Computed values

In4GaAl2P7 (space group Imm2), neutral Al vacancy (site 1 of 2), 28-atom cell by r²SCAN (remark: doubtful) => calculated maximum gap around the Fermi energy 0.334 eV
NaSrLaBr6 (space group P3), neutral Br vacancy (next to 8 Br, 2 La, 1 Na and 1 Sr), 27-atom cell, from the pure elements by r2SCAN+D3(BJ) => E_f 4.02 eV
(11-20)-oriented SnInSb surface (space group P63mc, hexagonal), film 8.5 angstroms in thickness by HSE (remark: doubtful: it includes the strain energy of another functional's geometry) => specific surface energy 0.38 J m-2
AlNaP2S6 (space group Fdd2, orthorhombic) by HSE => lattice constant a 8.327 Å, unit-cell parameter b 11.04 Å, lattice parameter c 20.83 Å [experiment: a = 8.04, b = 10.945, c = 20.88 Å (on the paper's own axes)]
ThOI2 (space group R3m), sheet, 1 layer by r2SCAN+D3(BJ) => ΔHf -2.63 eV atom⁻¹
Ca3IrNi6B2 (space group C2/m), C substituting for B, 1 in 6 by BEEF-vdW (remark: doubtful: it includes the strain energy of another functional's geometry) => substitutional energy 0.89 eV
Ni3RuSi4 (space group R3, rhombohedral), substitutional bismuth impurity at the silicon site (Bi_Si) (next to 6 Ni, 1 Ru and 6 Si), sublattice concentration 1/16 by r²SCAN => DOS near EF (about ±0.4 eV) 0.322 states/eV per atom
half-Heusler NiTiSb, substitutional cobalt impurity at the nickel site (Co_Ni), sublattice concentration 1/8 by TM (remark: doubtful: it includes the strain energy of another functional's geometry) => substitutional energy -0.43 eV
(110)-oriented GaFe2Mn surface (space group Fm-3m, cubic), film 4.0 angstroms in thickness by PBEsol+SOC (remark: not the ground state; doubtful: the run may have ended in a false, metastable or unconverged electronic or spin state) => electron work function 4.76 eV
CaSr2GeTe4 (space group P2/m, monoclinic) by PET-OMat-S (machine-learned potential) => atomic volume 34.1 Å^3/atom
Al2YbGe2 (space group P-3m1, trigonal) by r²SCAN (remark: doubtful) => lattice constant a 4.177 Å, lattice parameter c 6.879 Å [experiment: a = 4.179, c = 7.055 Å (293 K, diffraction)]
Ag6Al5 (space group Cm), Pb substituting for Al (next to 4 Ag and 8 Al), 1 in 15 by LDA => DOS near EF (about ±0.4 eV) 0.325 states/eV per atom
ZnCdTe2 (space group R3m, rhombohedral), substitutional copper impurity at the cadmium site (Cu_Cd), sublattice concentration 1/7 by LDA => calculated maximum gap around the Fermi energy 0.594 eV, calculated energy gap between occupied and unoccupied states 0.000 eV
ScSe2 (space group P-1), sheet, 1 layer by HSE06+D3 => average nearest-neighbor distance ⟨dNN⟩ 2.530 Å, thickness between the outermost atoms 3.267 Å, lattice constant a 3.863 Å, unit-cell parameter b 7.083 Å
Be26AsTe27 (space group F-43m, cubic) by SCAN (remark: doubtful) => maximum local spin moment 0.107 Bohr magnetons
(101)-oriented W4VNb5 surface (space group P4/mmm, tetragonal), film 12.5 angstroms in thickness by vdW-DF3-opt1 => electron work function 4.06 eV